Calculated properties

When fcc Pd is calculated with DFT-PBE, the average volume per atom is 15.4 Å³/atom. When it is measured, the volume is 14.71 Å³/atom (diffraction).